Calculated properties

Within HSE06, Zr$_2$Nb$_2$BiSb in Cmcm is found to have a formation energy of -0.51 eV per atom.

Sb substituting for Te (SbTe) in Ra$_2$TeF$_2$ in I4/mmm (substituted fraction x = 1/5) was studied in HSE06, where its net spin moment of the cell equals 1 μB and its largest spin moment on one atom equals 0.610 μB.

Within PET-MAD-S 1.6+D3(BJ) (machine-learned potential), TiSiC2 in R3m is found to have a volume of 11.5 Å³ per atom.

Sc$_2$HfIr$_2$ in P$\bar{3}$m1 was studied in r²SCAN, where its volume equals 19.7 Å³ per atom.

Within HISS, a (0001) film of Sc2Ni6Si (about 11 Å thick (on the ordered crystal's own axes), with Pd for the outermost Ni) is found to have a density of states within about 0.2 eV of the Fermi level of 0.307 states/eV per atom.

Within PET-OMat-S (machine-learned potential), Mo4RuPt2Ni in Amm2 is found to have a volume of 14.8 Å³ per atom.

the SnTe$_3$(100) surface in P4/nmm (11.0 Å slab) was studied in r²SCAN (remark: doubtful), where its density of states within about 0.2 eV of the Fermi level equals 0.319 states/eV per atom.

O substituting for S in Cu2CdGeS2Te2 in Fmm2 (1 in 8) was studied in N12 (remark: doubtful: it includes the strain energy of another functional's geometry), where its substitution energy equals -0.73 eV.

In the lab, undoped CuCNS (beta, hexagonal (rhombohedral), R3m) shows a band gap of 3.6 eV (powder, UV-visible absorption). Te substituting for Cu in 3R beta-CuCNS in R3m (1 in 8) was studied in HSE06, where its calculated widest gap near the Fermi level equals 1.343 eV, its calculated gap between filled and empty levels equals 1.173 eV and its net spin moment of the cell equals 1 μB.

Within PET-OMat-S+D3(BJ) (machine-learned potential), Al$_2$Ga$_4$Te$_3$S$_3$ in Cm is found to have a formation energy of -0.53 eV per atom.

S substituting for Se (SSe) (site 1 of 2) in Nb$_2$MoSe$_2$Te$_4$ in P3m1 (substituted fraction x = 1/8) was studied in LDA (remark: doubtful: the cells may differ in a second way, such as a distortion that only some of them made, so their differences needn't come from the stated change), where its density of states within about 0.4 eV of the Fermi level equals 0.660 states/eV per atom.

Within MS1, a neutral Te-site vacancy (VTe) (site 2 of 7) in CdHg$_3$Zn$_3$Te$_7$ in R3m (42-atom supercell, elemental reference states) (remark: doubtful: it includes the strain energy of another functional's geometry) is found to have a formation energy of 2.00 eV.